Simulation summary

crystal, space group, case, theory, cell volume per atom [Å³ per atom], measured
Cu2Ni, "Immm, #71", -, MACE-MPA-0 (machine-learned potential), 12, -
GeBi2Sb2Te7, "P-3m1, #164", -, rev-vdW-DF2, 33, -
Zn2MgTe3, "Imm2, #44", ε_biax = +3% in the (001) plane, GGA-PBEsol, 30, -
PtVHf2Si4, "Pm, #6", +1% axial strain in the [100] direction, PET-MAD-S 1.6 (machine-learned potential), 16, -
ordered NiGe0.125Si0.875, "Pm, #6", +1.2% axial strain in the [001] direction, PET-OMat-S (machine-learned potential), 12, -
InMo3Te3, "P63/m, #176", -1% axial strain in the [11-20] direction, GGA-PBE, 26, -
InBPAs, "Pmm2, #25", -, GGA-PBEsol, 19, -
Ta2Nb2WC5, R-3m, -, r²SCAN, 11, -
Hf3Te4, R-3m, +1.5% biaxial strain in the (0001) plane, PBE+D3(BJ), 27, -
HgPNI2, "Amm2, #38", -, LDA, 29, -
ordered CoSi0.25Ge0.75, "R3, #146", -, MACE-MPA-0 (machine-learned potential), 12, -
Pt5InP, P4/mmm, +1.5% biaxial strain in the (001) plane, GGA-PBEsol, 16, -
CuCoSi4, "R-3m, #166", -, BLYP, 15, -
ordered Cd0.75Zn0.25S, "Cm, #8", -1.2% axial strain in the [100] direction, Stillinger-Weber (force field), 23, -
Pb3GeO4, "Cm, #8", -, rev-vdW-DF2, 18, -
ordered Mg0.4Zn0.6O, "Imm2, #44", ε_biax = +1.2% in the (010) plane, GGA-PBEsol, 12, -
Ti2PbSrO6, "Fm-3m, #225", +1.5% axial strain in the [111] direction, PET-OMAD-S (machine-learned potential), 12, -
ordered In0.5Ga0.5Bi, "R3m, #160", ε_biax = -0.8% in the (0001) plane, LDA, 33, -
simple cubic elemental tin, -, -, GGA-PBEsol, 28, Sn (I41/amd): volume = 27.05 Å³/atom (diffraction)
FeSi-type osmium monosilicide, -, -, GGA-PBE, 14, volume = 13.22 Å³/atom (diffraction)
tetragonal CaTiO3, I4/mcm, +2% biaxial strain in the (001) plane, GGA-PBE, 12, "unstrained CaTiO3 (I4/mcm): volume = 11.76 Å³/atom (298 K, diffraction)"
CsBiO2, C2/c, -, PET-MAD-S 1.6 (machine-learned potential), 25, -
NaLiNb2O6, R3, -, MACE-MPA-0+D3(BJ) (machine-learned potential), 12, -
GaAlNSb, "Pc, #7", +1% axial strain in the [001] direction, GGA-PBE, 19, -
NiMgO2, "C2/m, #12", -, rigid-ion Morse (force field), 9, -
bismuth disulfide (BiS2), "C2/m, #12", -1.6% axial strain in the [100] direction, GGA-PBEsol, 23, -
InCoNa2F7, "Ima2, #46", -, PBE+U, 14, -
diantimony triselenide (Sb2Se3), "Pnma, #62", ε_biax = +2% in the (100) plane, LDA, 27, unstrained Sb2Se3 (Pnma): volume = 26.92 Å³/atom (diffraction)
SiO2, Cc, -, non-SCC DFTB (tight binding), 14, volume = 14.65 Å³/atom (diffraction)
GeBi2Te4, "R3m, #160", ε_biax = +3% in the (0001) plane, LDA, 32, unstrained GeBi2Te4 (R-3m): volume = 29.61 Å³/atom (diffraction)
alpha-scandium, -, -, SevenNet-0 (machine-learned potential), 25, volume = 25.00 Å³/atom (diffraction)
InSb3Se6, "R3m, #160", -, PBE+D3(BJ), 26, -